When TiNbZn2 in P4/mmm is calculated with GGA-PBEsol, the bulk modulus K is 142 GPa.

When Pd₅AgTe in P4/mmm is calculated with DFT-LDA, the average DOS within approximately ±0.2 eV of the Fermi level is 0.497 states/eV per atom.

When BaCa2O3 in Immm is calculated with DFT-LDA, the cell volume per atom is 16 A^3/atom.

We ran GGA-PBEsol on CdPbSb₂ in I-42d and found that its average DOS within approximately ±0.2 eV of the Fermi level is 0.129 states/eV per atom, its GH is 14.10 GPa, its Young's modulus E in the Hill approximation is 37.77 GPa, its elastic constant C11 is 51.03 GPa, its elastic constant C12 is 33.45 GPa and its elastic constant C13 is 32.98 GPa.

When Cd₃Hg₃S₂Se₄ in P3m1 is calculated with r²SCAN, the lowest ω_opt(Γ) (< 0 if imaginary) is 16.21 cm⁻¹.

We ran HSE on ZrAg₂In in P2/m and found that its cell volume per atom is 20 A^3/atom.

We ran HSE06+BSE on Ba₂SrBr₆ in P-62m and found that its n(589 nm) with excitonic effects is 2.046.

We ran r²SCAN on Cd₄S₃Te in R3m and found that its lattice parameter a is 4.272 Å, its c is 41.97 Å, its theoretical density is 5.058 g/cm³ and its average nearest-neighbor distance is 2.576 Å.

When MnFeB₂ in Imm2 is calculated with r²SCAN, the average DOS within approximately ±0.2 eV of the Fermi level is 0.591 states/eV per atom, the average vF is 2.652 10⁵ m/s, the GH is 165.4 GPa, the Young's modulus E in the Hill approximation is 416.0 GPa, the Poisson's ratio (Hill) is 0.258 and the polycrystalline P-wave velocity is 8.766 km/s.

We ran DFT-LDA on VTe₂ in P-6m2 (-1% biaxial strain in the (0001) plane) and found that its maximum spin magnetic moment on a single atom is 1.042 μ_B.

We ran Stillinger-Weber (force field) on HgZn4Te5 in R3m and found that its lowest ω_opt(Γ) (< 0 if imaginary) is 27.18 cm⁻¹.

When K3SbSe3 in R3m is calculated with r²SCAN, the theoretical density is 3.344 g/cm³, the average nearest-neighbor distance is 2.876 Å, the lattice parameter a is 11.08 Å, the c is 6.669 Å and the mean radius of the first coordination shell around the selenium site is 2.562 Å.

We ran GGA-PBEsol on HfTiNi₂Ge₄ in P4mm (at 10 GPa) and found that its lowest ω_opt(Γ) (< 0 if imaginary) is 106.2 cm⁻¹.

Measurements on SrSn (Cmcm) find a volume of 34.25 Å³/atom (diffraction). When SrSn in Cmcm is calculated with AM05, the cell volume per atom is 34 A^3/atom.

When Rb₂CaMgF₆ in Fm-3m is calculated with SevenNet-l3i5+D3(BJ) (machine-learned potential), the polycrystalline P-wave velocity is 5.324 km/s, the isotropic aggregate VS is 3.051 km/s and the elastic-constant Debye temperature TD is 404.0 K.

When YTeBr in Pmmn (+2% biaxial strain in the (001) plane) is calculated with HSE06+D3, the longest Y–neighbour distance in the first coordination sphere is 3.105 Å and the (001) out-of-plane strain is -1.052 %.